Crystal; Symmetry; System; Functional; Remark; Result; measured
Co2UGe2; I4/mmm; -; SevenNet-l3i5 (machine-learned potential); without LO-TO splitting; top optical phonon 280 cm⁻¹; -
Ta2Zr4SiC4; C2/m; 8 GPa; vdW-DF-cx; -; density of states within about 0.4 eV of the Fermi level 0.332 states/eV per atom; -
Al3Mo2; I4/mmm; -1.2% isotropic strain within the (001) plane; rSCAN; -; density of states within about 0.2 eV of the Fermi level 0.494 states/eV per atom; -
AlIn3NAs3; P3m1; -1.2% isotropic strain within the (0001) plane; r2SCAN meta-GGA; -; "lattice constant a 3.994 Å; lattice constant c 13.44 Å; density 5.459 g/cm³; mean distance to the nearest neighbour 2.393 Å; longest distance from In to its first shell of neighbours 2.659 Å; strain normal to the (0001) plane 0.808 %"; -
TiCrSiC3; P3m1; -; r2SCAN meta-GGA; -; energy of formation -0.02 eV per atom; -
LaOs2Zn2C; P4/mmm; -; PET-OMat-S (machine-learned potential); without LO-TO splitting; top optical phonon 517 cm⁻¹; -
Pb2SSe; -; 2D slab; r2SCAN meta-GGA; doubtful; hole mass (harmonic mean over directions) 0.227 m_e; -
BaSn2Te3; P-3m1; P3m1 order with 33% unlike pairs; PET-OMAD-S (machine-learned potential); -; "elastic constant C44 36.38 GPa; highest zone-centre vibration of the computed cell 133.7 cm⁻¹; energy relative to the P-3m1 order with 33% unlike pairs -2.051 meV/atom; Poisson's ratio (Hill average) 0.269; longitudinal speed of sound in a polycrystal 3.254 km/s; transverse speed of sound in a polycrystal 1.829 km/s"; -
CI4 (carbon tetraiodide); C2/c; 8 GPa; HSE06+D3; -; calculated band gap 1.18 eV; -
Cu2HfK2S4; C2/m; -; DFT (PBEsol); -; energy of formation -1.15 eV per atom; -
Bi2SeO6; Ccce; -; DFT (PBEsol); -; "onset of strong absorption (10 per μm) 3.276 eV; reflectance at 589 nm 20.43 %; refractive index at 589 nm 2.650; extinction coefficient at 589 nm 0.000; refractive index at 193 nm 2.221; extinction coefficient at 193 nm 1.593"; -
CaPd2SiP; I4mm; -; DFT (PBEsol); -; calculated band gap 0.00 eV; -
SnRuLa3; Pm-3m; -; HSE06 hybrid DFT; -; density of states within about 0.2 eV of the Fermi level 0.380 states/eV per atom; -
vacancy-ordered double perovskite cesium hexachlorostannate; -; -; BLYP; -; calculated smallest direct gap 2.418 eV; optical gap = 4.66 eV (diffuse reflectance)
fergusonite lanthanum niobate; -; shear strain of +2.25% between the [100] and [010] directions; DSH; -; calculated band gap 6.71 eV; LaNbO4 (C2/c): optical gap = 4.35 eV (from a fit that allows for excitons, at an unstated temperature, by diffuse reflectance, on a powder)
InTaO4; Cmcm; -0.8% biaxial strain in the (001) plane; r2SCAN meta-GGA; -; volume 14.6 Å³ per atom; unstrained InTaO4 (P2/c): volume = 11.98 Å³/atom (diffraction)